DFT results

MnFeAuC (manganese iron gold carbide) in P2/m, no. 10
functional: r²SCAN
average distance between Mn and its 3 nearest neighbours: 1.981 Å
average distance between Fe and its 3 nearest neighbours: 1.944 Å

NbRhSn intermetallic in F-43m, no. 216
functional: LMBJ
calculated E_g: 0.68 eV

CdLa₃O (cadmium lanthanum oxide) in Pm-3m, no. 221, uniaxial [110] strain of +2%
functional: GGA-PBEsol
energy relative to the unstrained structure: 2.535 meV atom⁻¹
longitudinal stress in uniaxial tension (+) or compression (−): 1.671 GPa

TaMo in Fd-3m
functional: r²SCAN
incompressibility: 238 GPa

ZrSe (zirconium selenide) in P6₃/mmc, no. 194
functional: optB88-vdW
average volume per atom: 20.2 A^3/atom

kesterite-type Cu₂ZnSnSe₄, +2% equibiaxial strain in (001)
functional: LDA
calculated E_g: 0.00 eV
measured: unstrained Cu2ZnSnSe4 (I-4): band gap 1.0 eV

Rb₂SrSe₂O₈ in R-3m, no. 166
functional: r²SCAN0+SOC
average volume per atom: 16.0 A^3/atom

Tl₃VS₄ (thallium vanadium sulfide) in I-43m, no. 217
functional: GGA-PBEsol
formation energy: -0.59 eV per atom

Ni₂CuAl intermetallic in I4/mmm, no. 139
functional: MS-B86bl
average volume per atom: 11.3 A^3/atom

TaVSe₅ (tantalum vanadium selenide) in P-1, no. 2
functional: TASK
electronic DOS in a window of about ±0.4 eV centered on the Fermi energy: 0.477 states/eV per atom

Ga₂TeS in P6₃mc, no. 186, +2.4% equibiaxial strain in (0001)
functional: HSE06+D3
average volume per atom: 27.7 A^3/atom

CaMg₂AsP in P-3m1, no. 164, (2+2) SL
functional: PET-MAD-S 1.6 (machine-learned potential)
average volume per atom: 22.4 A^3/atom

kesterite Cu₂ZnGeS₄, (110) biaxial strain, ε_∥ = +3%, ε_⊥ = 0
functional: MACE-MPA-0+D3(BJ) (machine-learned potential)
lowest ω_opt(Γ) (< 0 if imaginary): 78.63 cm⁻¹

TaRu₃B (tantalum ruthenium boride) in Pm-3m, no. 221
functional: PBEsol+DMFT
largest long-lived d-shell local moment in the paramagnetic state: 0.062 μ_B
largest instantaneous d-shell magnetic moment: 1.497 μ_B
quasiparticle mass enhancement: 1.168

Cu2ZnGeTe4 in I-42m
functional: r²SCAN
formation energy: -0.23 eV per atom

LiIrTe₂ (lithium iridium telluride) in R-3m, no. 166
functional: MACE-MPA-0 (machine-learned potential)
second-order elastic constant C44: 6.80 GPa
ν (Hill average): 0.345
longitudinal acoustic velocity (polycrystalline average): 2.857 km/s
aggregate shear-wave velocity V_S: 1.389 km/s
Debye temperature derived from elastic moduli: 161.7 K